Computed values

platinum dibismuthide (PtBi2) (space group P-3m1) (initialized in the C2/m phase) was studied in DFT (PBE), where its volume equals 28 Å³/atom. Experimentally, PtBi2 (Pa-3) has a volume of 25.09 Å³/atom (diffraction).